Simulation summary

Formula & Space group & Case & experiment & Functional & Remark & Result \\
\hline
TaZr & No. 65 & (010) face, 11.9 Å thick film & - & PBEsol & - & specific surface energy 1.8 J m⁻² \\
SnGe$_2$S$_2$Se$_3$Te & - & isolated sheet & - & PBE & - & work function 5.5 eV \\
ordered LiTa$_{0.5}$Nb$_{0.5}$O$_3$ & No. 146 & - & - & GW (G₀W₀@PBE) & - & calculated band gap 5.0 eV \\
zirconium triselenide (ZrSe$_3$) & No. 11 & - & a = 5.411, b = 3.749, c = 9.44 Å (on the paper's own axes) & r2SCAN+D3(BJ) & - & lattice parameter a 5.426 angstrom; length of lattice vector b 3.759 angstrom; c-axis lattice parameter 9.476 angstrom; density 5.687 g/cm3; mean nearest-neighbour distance 2.540 angstrom; angle β between the conventional lattice vectors a and c 97.46 degrees \\
ordered MnPSe$_{0.5}$S$_{2.5}$ & - & isolated sheet & - & PBEsol & not the ground state; doubtful: the cell and its end members may not have kept one structure & E$_{mix}$ (reference: MnPSe$_3$ and MnPS$_3$ sheets of the same type) 2.597 meV per atom \\
ordered Al$_{0.5}$Ga$_{0.5}$As$_{0.75}$Sb$_{0.25}$ & No. 25 & - & - & LDA & doubtful: it includes the strain energy of another functional's geometry & E$_{mix}$ (ref. Al$_4$As$_3$Sb and Ga$_4$As$_3$Sb, both Pmm2) 3.647 meV per atom \\
Al$_6$NP$_2$As$_3$ & No. 8 & - & - & r2SCAN+D3(BJ) & doubtful: it includes the strain energy of another functional's geometry & formation enthalpy -0.6 eV atom⁻¹ \\
fluorite-type cobalt disilicide & No. 225 & - & formation enthalpy = -24.6 kcal/mol (298 K) & LDA & doubtful: it includes the strain energy of another functional's geometry & formation enthalpy -0.6 eV atom⁻¹ \\
PdRh & - & film with its surfaces parallel to the (110) planes, approximately 8 Å thick, {100} in cubic notation & - & WC & - & work function 5.1 eV \\
ordered CuIn$_{0.5}$Al$_{0.5}$O$_2$ & No. 164 & - & - & r2SCAN+rVV10 & doubtful: it includes the strain energy of another functional's geometry & formation enthalpy -1.7 eV atom⁻¹ \\
B1 niobium(IV) carbide & - & (001) face, 13.4 Å thick film & - & PBE & - & mean nearest-neighbour distance 2.184 angstrom; film thickness (nucleus to nucleus) 11.31 angstrom; minimum distance between any two atoms 2.075 angstrom \\
Ga$_3$As$_2$Sb & No. 156 & germanium at the antimony position ($\mathrm{Ge_{Sb}}$), 1-in-4 replacement & - & RPBE & doubtful: it includes the strain energy of another functional's geometry & substitution energy 0.4 eV \\
WMoSTe3 & P3m1 & Ta substituting for Mo, 1 in 4 & - & r2SCAN & doubtful: it includes the strain energy of another functional's geometry & substitution energy -0.9 eV \\
Co$_3$Ti$_3$GeSi$_2$ & No. 157 & - & - & TPSS & doubtful: the average over energy may be far from the value at the Fermi level itself, and can even change the other way & average DOS within approximately ±0.4 eV of the Fermi level 0.704 states/eV per atom \\
Ta4InTe4Se4 & F-43m & (001) surface, 5.5 Å film & - & r2SCAN & - & work function 4.7 eV \\
titanium(IV) carbide (TiC) & - & film with its surfaces parallel to the (001) planes, ~13 Å thick, outermost Ti replaced by Hf & - & PBEsol & - & mean nearest-neighbour distance 2.134 angstrom; thickness excluding van der Waals radii 11.10 angstrom; substituent–host nearest-neighbor distance in the film 2.153 angstrom \\
Al$_2$Ti & - & film with its surfaces parallel to the (001) planes, ~12 Å thick, outermost Al replaced by Ga & - & LDA & - & average DOS within approximately ±0.2 eV of the Fermi level 0.476 states/eV per atom \\
alpha-cadmium(II) sulfate & - & - & volume = 12.12 Å³/atom (diffraction) & LDA & - & volume per atom 12 Å3/atom \\
MgAlInO$_4$ & No. 8 & - & - & SevenNet-0 (machine-learned potential) & - & volume per atom 12 Å3/atom \\
ordered CdS$_{0.25}$Te$_{0.5}$Se$_{0.25}$ & No. 25 & - & - & PBE0 & - & calculated band gap 2.1 eV \\
ordered PtSSe$_{0.5}$Te$_{0.5}$ & No. 156 & - & - & LDA & - & average DOS within approximately ±0.4 eV of the Fermi level 0.273 states/eV per atom \\
TaSiAs & P4/nmm & (100) surface, 7.0 Å film & - & PET-OMat-S (machine-learned potential) & - & specific surface energy 1.9 J m⁻² \\
ZrWC2 & P-6m2 & (11-20) surface, 6.2 Å film & - & r2SCAN+SOC & doubtful: it includes the strain energy of another functional's geometry & specific surface energy 3.3 J m⁻² \\
ordered Mg$_{0.5}$Cd$_{0.5}$Se & No. 122 & (110) face, 4.2 Å thick film & - & MACE-MPA-0 (machine-learned potential) & - & specific surface energy 0.3 J m⁻² \\
CSi$_9$ & No. 119 & neutral interstitial lithium ($\mathrm{Li_{i}}$), 50-atom supercell & - & r2SCAN & - & average DOS within approximately ±0.4 eV of the Fermi level 0.083 states/eV per atom \\
HfSTe & - & Bi substituting for Te in a sheet, 25% Bi & - & PBE & - & average DOS within approximately ±0.4 eV of the Fermi level 0.323 states/eV per atom \\
BiSbS$_3$ & - & isolated sheet & - & LDA & - & ionisation energy 6.2 eV \\
Ta3NbN4O4 & Cm & - & - & MACE-MPA-0 (machine-learned potential) & - & shear modulus (VRH average) 63.97 GPa; Young's modulus (Voigt–Reuss–Hill average) 173.3 GPa; largest normal-mode wavenumber at the simulation cell's Brillouin-zone center 904.0 cm-1; E$_{mix}$ (ref. TaNO and NbNO, both C2/m) -3.815 meV per atom; ν$_{VRH}$ 0.355; polycrystalline P-wave velocity 6.153 km/s \\
Hg3Zn3Se3TeS2 & P31m & - & - & PBE & - & formation enthalpy -0.4 eV atom⁻¹ \\
MnP$_2$GeSe$_6$ & No. 5 & isolated sheet, number of layers: 1 & - & LDA & - & ionisation energy 5.2 eV \\
Ga3TeSeS & - & sheet & - & PBEsol & doubtful: it includes the strain energy of another functional's geometry & E$_{mix}$ (reference: Ga$_3$TeSe$_2$ and Ga$_3$TeS$_2$ sheets of the same type) 0.562 meV per atom \\
KCrAs2S7 & C2 & - & - & PBEsol & - & lattice parameter a 8.861 angstrom; length of lattice vector b 9.795 angstrom; c-axis lattice parameter 6.339 angstrom \\